Simulation summary

compound  symmetry  system  theory  result  observed
ordered Ga$_{0.5}$Al$_{0.5}$Sb$_{0.25}$As$_{0.75}$  Fmm2  -  GGA-PBEsol  lattice constant a 8.204 Å; lattice constant b 8.210 Å; lattice constant c 11.57 Å; density 4.601 g/cm³; mean distance to the nearest neighbour 2.484 Å; shortest distance from Al to its first shell of neighbours 2.458 Å  -
Y$_{2}$InN$_{3}$  I4/mmm  -  GGA-PBEsol  lattice constant a 3.404 Å; lattice constant c 14.29 Å; density 6.712 g/cm³; mean distance to the nearest neighbour 2.359 Å  -
Zr$_{4}$TaC$_{5}$  I4/mmm  -  GGA-PBEsol  lattice constant a 3.267 Å; lattice constant c 23.07 Å; density 8.169 g/cm³; mean distance to the nearest neighbour 2.272 Å  -
NiSnSe  P2$_{1}$3  (111) in-plane biaxial strain of -3%  GGA-PBE  lattice constant a 6.045 Å; density 7.727 g/cm³; mean distance to the nearest neighbour 2.452 Å; shortest distance from Ni to its first shell of neighbours 2.376 Å; longest distance from Ni to its first shell of neighbours 2.613 Å; strain normal to the (111) plane 2.692 %  -
TiSiN$_{2}$O  Cc  +1% uniaxial strain parallel to [001]  GGA-PBEsol  lattice constant a 9.525 Å; lattice constant b 5.785 Å; lattice constant c 5.137 Å; density 2.816 g/cm³; mean distance to the nearest neighbour 1.710 Å; shortest distance from Ti to its first shell of neighbours 1.808 Å  -
ZrNbCN  P4mm  +3% uniaxial strain parallel to [001]  GGA-PBE  lattice constant a 3.204 Å; lattice constant c 18.72 Å; density 7.262 g/cm³; mean distance to the nearest neighbour 2.263 Å; shortest distance from Nb to its first shell of neighbours 2.242 Å; longest distance from Nb to its first shell of neighbours 2.461 Å  -
Cs$_{2}$PbSnI$_{6}$  P4/m  -  GGA-PBEsol  lattice constant a 8.560 Å; lattice constant c 6.318 Å; density 4.853 g/cm³; mean distance to the nearest neighbour 3.270 Å  -
LaIrGe  I4$_{1}$md  -1.6% uniaxial strain parallel to [001]  r²SCAN  lattice constant a 4.410 Å; lattice constant c 13.98 Å; density 9.864 g/cm³; mean distance to the nearest neighbour 2.653 Å; shortest distance from Ir to its first shell of neighbours 2.442 Å; longest distance from Ir to its first shell of neighbours 2.445 Å  -
InGa$_{2}$BN$_{4}$  Pm  -  GGA-PBE  lattice constant a 5.141 Å; lattice constant b 3.181 Å; lattice constant c 5.494 Å; density 5.936 g/cm³; mean distance to the nearest neighbour 1.785 Å; β of the conventional cell 90.97 °  -
LiNbO3-type LiTaO$_{3}$  -  -  GGA-PBE  lattice constant a 5.193 Å; lattice constant c 13.93 Å; density 7.226 g/cm³; mean distance to the nearest neighbour 1.956 Å; shortest distance from Ta to another atom 1.929 Å  a = 5.154, c = 13.781 Å (single crystal, 298 K, congruent composition), density 7.45 g/cm³ (3m, single crystal)
MoTaTe$_{4}$  P$\bar{6}$m2  -  rev-vdW-DF2  lattice constant a 3.606 Å; lattice constant c 13.89 Å; density 8.355 g/cm³; mean distance to the nearest neighbour 2.768 Å  -
LiAlF$_{4}$  R$\bar{3}$m  at p = 2.5 GPa  GGA-PBE  lattice constant a 3.556 Å; lattice constant c 15.73 Å; density 3.180 g/cm³; mean distance to the nearest neighbour 1.945 Å; mean distance from the Al site to its 8 nearest neighbours 2.012 Å  -
ordered W$_{0.25}$Mo$_{0.75}$S$_{1.5}$Se$_{0.5}$  P3m1  (0001) in-plane biaxial strain of +4.5%  PBE+D3(BJ)  lattice constant a 3.322 Å; lattice constant c 24.10 Å; density 5.924 g/cm³; mean distance to the nearest neighbour 2.456 Å; shortest distance from S to its first shell of neighbours 2.431 Å; longest distance from S to its first shell of neighbours 2.447 Å  -
GeSi6C6Sn  R3m  -1% uniaxial strain along [11-20]  GGA-PBE  lattice constant a 3.223 Å; lattice constant c 58.14 Å; density 4.141 g/cm³; mean distance to the nearest neighbour 1.943 Å; shortest distance from Si to its first shell of neighbours 1.844 Å; longest distance from Si to its first shell of neighbours 1.959 Å  -
Ta$_{3}$TiSi$_{8}$  C222  -2.4% uniaxial strain parallel to [010]  r²SCAN  lattice constant a 8.469 Å; lattice constant b 8.411 Å; lattice constant c 4.804 Å; density 7.913 g/cm³; mean distance to the nearest neighbour 2.493 Å; shortest distance from Si to its first shell of neighbours 2.455 Å  -
Co$_{3}$PdSi$_{4}$  R3  -  r²SCAN  lattice constant a 6.325 Å; lattice constant c 7.886 Å; density 7.212 g/cm³; mean distance to the nearest neighbour 2.329 Å  -
AlBNAs  R3m  -  GGA-PBEsol  lattice constant a 3.249 Å; lattice constant c 16.26 Å; density 4.248 g/cm³; mean distance to the nearest neighbour 1.791 Å; shortest distance from B to its first shell of neighbours 1.582 Å; longest distance from B to its first shell of neighbours 1.582 Å  -
Mg$_{5}$ZnO$_{6}$  P31m  at p = 15 GPa  GGA-PBEsol  lattice constant a 5.856 Å; lattice constant c 4.097 Å; density 3.861 g/cm³; mean distance to the nearest neighbour 1.948 Å; shortest distance from Zn to its first shell of neighbours 1.973 Å; longest distance from Zn to its first shell of neighbours 2.048 Å  -
BaTi$_{3}$O$_{6}$  P4/mmm  -  GGA-PBEsol  lattice constant a 3.917 Å; lattice constant c 7.632 Å; density 5.345 g/cm³; mean distance to the nearest neighbour 2.064 Å  -
ZrSn3S8  R-3m  -1% uniaxial strain along [0001]  GGA-PBE  lattice constant a 7.479 Å; lattice constant c 18.05 Å; density 4.010 g/cm³; mean distance to the nearest neighbour 2.596 Å; shortest distance from S to its first shell of neighbours 2.594 Å; longest distance from S to its first shell of neighbours 2.604 Å  -
I-AuBr  -  -  PBE+D3(BJ)  lattice constant a 7.020 Å; density 8.228 g/cm³  a = 6.94, c = 9.252 Å (diffraction); AuBr (tetragonal): density 8.2 g/cm³ (298 K)
Ca$_{2}$AlVO$_{6}$  Fm$\bar{3}$m  at p = 6 GPa  r²SCAN  lattice constant a 7.384 Å; density 4.191 g/cm³; mean distance to the nearest neighbour 1.998 Å; mean distance from the V site to its 6 nearest neighbours 1.844 Å  -
ordered SnSe$_{0.2}$Te$_{0.8}$  R$\bar{3}$m  (0001) in-plane biaxial strain of +1%  GGA-PBEsol  lattice constant a 4.445 Å; lattice constant c 53.21 Å; density 6.471 g/cm³; mean distance to the nearest neighbour 3.106 Å; shortest distance from Sn to its first shell of neighbours 3.011 Å; longest distance from Sn to its first shell of neighbours 3.152 Å  -
GaBSiO  P3m1  at 10 GPa  GGA-PBEsol  lattice constant a 3.241 Å; lattice constant c 5.336 Å; density 4.264 g/cm³; mean distance to the nearest neighbour 1.794 Å; mean distance from the Si site to its 3 nearest neighbours 1.978 Å  -
Nb2WMoS8  P3m1  +1% biaxial strain in the (0001) plane  r²SCAN+D3(BJ)  lattice constant a 3.281 Å; lattice constant c 24.39 Å; density 5.272 g/cm³; mean distance to the nearest neighbour 2.443 Å; shortest distance from Mo to its first shell of neighbours 2.427 Å; longest distance from Mo to its first shell of neighbours 2.429 Å  -
MoReS4  P-6m2  at 6 GPa  r²SCAN+rVV10  lattice constant a 3.126 Å; lattice constant c 11.60 Å; density 6.941 g/cm³; mean distance to the nearest neighbour 2.384 Å; mean distance from the Mo site to its 6 nearest neighbours 2.387 Å  -
NbW$_{3}$S$_{4}$Se$_{4}$  Pm  -1.5% uniaxial strain parallel to [010]  r²SCAN+D3(BJ)  lattice constant a 5.682 Å; lattice constant b 3.227 Å; lattice constant c 12.69 Å; density 7.772 g/cm³; mean distance to the nearest neighbour 2.447 Å; shortest distance from Nb to its first shell of neighbours 2.426 Å  -
Mg$_{2}$AlTaO$_{6}$  Fm$\bar{3}$m  -  GGA-PBEsol  lattice constant a 7.574 Å; density 5.390 g/cm³; mean distance to the nearest neighbour 2.018 Å  -
Ti2ZrCN2  P3m1  +1% uniaxial strain along [1-100]  r²SCAN  lattice constant a 3.138 Å; lattice constant c 7.584 Å; density 5.863 g/cm³; mean distance to the nearest neighbour 2.170 Å; shortest distance from C to its first shell of neighbours 2.159 Å; longest distance from C to its first shell of neighbours 2.270 Å  -
Cs2KNi3F9  P63/mmc  -  PBE+U  lattice constant a 6.038 Å; lattice constant c 14.54 Å  -
1T-SnSe$_{2}$  -  -  PBE+D3(BJ)  lattice constant a 3.841 Å; lattice constant c 6.006 Å; density 5.987 g/cm³; mean distance to the nearest neighbour 2.731 Å  a = 3.811, c = 6.137 Å (powder X-ray diffraction), density 6.01 g/cm³ (trigonal)
ordered In$_{0.75}$Ga$_{0.25}$Te$_{0.5}$Se$_{0.5}$  C2  -1.6% uniaxial strain parallel to [001]  r²SCAN  lattice constant a 10.83 Å; lattice constant b 8.620 Å; lattice constant c 6.623 Å; density 5.626 g/cm³; mean distance to the nearest neighbour 2.705 Å; shortest distance from In to its first shell of neighbours 2.610 Å  -